First-principles data

| crystal | space group | system | expt. | method | K_0 [GPa] |
|---|---|---|---|---|---|
| ZnAl2Se4 | I-4 | - | bulk modulus = 43.7 GPa (defect chalcopyrite, second-order Birch-Murnaghan fit, high-pressure X-ray diffraction) | PET-OMAD-S (machine-learned potential) | 41 |
| GeSSe | P3m1 | -1.5% uniaxial strain parallel to [0001] | - | PBE+D3(BJ) | 42 |
| rock salt ScAs | - | - | - | DFT (PBEsol) | 93 |
| β-Y2Si2O7 | - | - | Y2Si2O7 (γ, P21/c): bulk modulus = 112 GPa (ceramic) | PET-OMAD-S (machine-learned potential) | 141 |
| PbCl2 | Fm-3m | - | PbCl2 (Pnma): bulk modulus = 34 GPa (powder, high-pressure XRD equation of state) | DFT (PBEsol) | 43 |
| AlWCN | P3m1 | - | - | PET-OMAD-S (machine-learned potential) | 217 |
| wurtzite InN | P63mc | +3% biaxial strain in the (0001) plane | unstrained InN (wurtzite, P63mc): bulk modulus = 125 GPa (X-ray diffraction) | DFT (PBEsol) | 113 |
| Cu2AlInTe4 | I-4 | - | - | PET-OMAD-S (machine-learned potential) | 52 |
| half-Heusler TiNiSi | - | - | - | PET-OMat-S (machine-learned potential) | 139 |
| ordered Ge0.5Si0.5O2 | I-4 | - | - | PET-OMAD-S (machine-learned potential) | 26 |
| tetragonal perovskite PbTiO3 | - | biaxially strained by +1.6% in the (001) plane | unstrained PbTiO3 (tetragonal perovskite, P4mm): bulk modulus = 88 GPa (single crystal, Brillouin light scattering) | DFT (PBEsol) | 94 |
| WSiC2 | P3m1 | - | - | DFT (PBEsol) | 235 |
| CaGaSiH | P3m1 | -1.5% biaxial strain in the (0001) plane | - | DFT (PBEsol) | 66 |
| RuCuTi2 | P4/mmm | - | - | MACE-MPA-0 (machine-learned potential) | 144 |
| LiAlTe2 | I-42d | - | - | DFT (PBEsol) | 30 |
| Ti2CN | P4/mmm | lattice fixed to that of Zr2CN | - | DFT (PBEsol) | 81 |
| Pt2Ga3 | P-3m1 | - | - | DFT (PBEsol) | 153 |
| AlH3 | R-3c | +1.5% biaxial strain in the (0001) plane | AlH3 (R-3c): bulk modulus = 45.3 GPa (powder, synchrotron X-ray diffraction in a diamond anvil cell to about 50 GPa) | DFT (PBEsol) | 32 |
| face-centered cubic Al | - | - | bulk modulus = 70 GPa (approximate) | MEAM (force field) | 80 |
| BN | F-43m | - | bulk modulus = 370 GPa (cubic) | DFT (PBEsol) | 387 |
| ordered Sc0.5In0.5N | R-3m | - | - | DFT (r2SCAN) | 199 |
| NbZrTi2N4 | P4/mmm | - | - | PET-OMat-S (machine-learned potential) | 262 |
| CdAu5 | F-43m | - | - | PET-OMat-S (machine-learned potential) | 109 |
| TaSiC2 | R3m | - | - | PET-OMat-S (machine-learned potential) | 193 |